Calculated properties

| formula | space group | system | measured | theory | remark | result |
|---|---|---|---|---|---|---|
| BeZnGe2As4 | I-4 | +6.75% shear strain between [100] and [001] | - | PBEsol | - | E_strain 17.39 meV per atom; shear stress τ 3.946 GPa |
| Ti2MoNbRu4 | P4/mmm | - | - | r²SCAN | - | calculated density 9.618 g/cm³; average distance from each atom to its closest neighbor 2.674 Å; lattice constant a 4.332 Å; c 6.337 Å; mean bond length between the Mo site and its 8 nearest neighbours 2.703 Å |
| In3Al2NSb4 | Imm2 | - | - | HSE06 | - | calculated energy band gap 0.00 eV |
| Zr3NiAgCuAl3 | P-6 | - | - | PBEsol | - | lowest ω_opt(Γ) (< 0 if imaginary) 125.2 cm^-1 |
| HfMoSe3Te | P3m1 | - | - | revTPSS | doubtful: it includes the strain energy of another functional's geometry | formation energy -0.82 eV per atom |
| beta-NiMn | - | under uniaxial strain of +4.5% in the [111] direction, other dimensions fixed | - | HISS | without LO-TO splitting | highest-frequency Γ mode without LO–TO splitting 254 cm^-1 |
| Ga2Al2As3Sb | Cmm2 | [010] axis strained uniaxially by +3% | - | HSE06 | - | maximum distance from Sb to its first-shell neighbors 2.628 Å; mean transverse strain ε_trans -0.704 % |
| Sn2PbGeSe2Te2 | Pm | - | - | LDA | - | volume 27.6 Å³ per atom |
| Ti4Al | I4/m | - | - | r²SCAN | - | volume 16.8 Å³ per atom |
| Na2PbOTe | P4/mmm | with the lattice vectors of Na2CdOTe | - | r²SCAN | - | optical reflectivity at a wavelength of 589 nm 32.55 %; extinction coefficient k at 589 nm 1.199; refractive index n (λ = 193 nm) 1.593 |
| BaTiNb2O8 | P-3m1 | - | - | rev-vdW-DF2 | - | volume 17.4 Å³ per atom |
| silicon disulfide (SiS2) | Pna2_1 | -0.75% equibiaxial strain in (001) | unstrained SiS2 (I-42d): volume = 21.34 Å³/atom (diffraction) | PET-OMAD-S (machine-learned potential) | - | volume 21.3 Å³ per atom |
| LaAgSi | I4_1md | - | - | r2SCAN+SOC | - | formation energy -0.58 eV per atom |
| Ti3Sb | Pm-3m | - | - | BEEF-vdW | - | density of states within about 0.2 eV of the Fermi energy 1.534 states/eV per atom; average vF 2.104 10⁵ m/s; isotropically averaged Drude plasma energy 3.722 eV; mean ρ0 × λ over crystal directions 9.808 10⁻¹⁶ Ω m² |
| SnCd2Zn3Te6 | P3m1 | - | - | HSE06 | - | calculated lowest direct bandgap 1.612 eV |
| Zr3PdCu2Al3 | P-62m | - | - | HSE06 | - | formation energy -0.63 eV per atom |
| TiSiC2 | P-4m2 | - | - | r²SCAN | - | volume 11.8 Å³ per atom |
| SrAuP | P6_3/mmc | with the lattice vectors of SrAuAs | - | r²SCAN | without LO-TO splitting | highest-frequency Γ mode without LO–TO splitting 168 cm^-1 |
| RbCdYBr5Cl | P1 | [001] axis strained uniaxially by +1% | - | r²SCAN | - | εs 6.6 |
| KLiO | Cmce | +0.75% shear strain between [100] and [010] | - | r²SCAN | - | calculated energy band gap 3.25 eV |
| Li3PS4 | I-42m | - | - | PET-OMAD-S (machine-learned potential) | - | volume 19.1 Å³ per atom |
| MoPt2 | Immm | -0.8% equibiaxial strain in (100) | - | HISS | without LO-TO splitting | highest-frequency Γ mode without LO–TO splitting 201 cm^-1 |
| SrCuO2 | Cmcm | +2.4% shear deformation between [010] and [001] | unstrained SrCuO2 (Cmcm): band gap = 1.42 eV (single crystal, 300 K, polarized absorption) | HSE12s | - | calculated energy band gap 0.00 eV |
| MgCdZn2Se2S2 | C2 | -2.25% equibiaxial strain in (001) | - | HSE06 | - | maximum distance from Se to its first-shell neighbors 2.609 Å; relative change in the (001) interplanar spacing 2.462 % |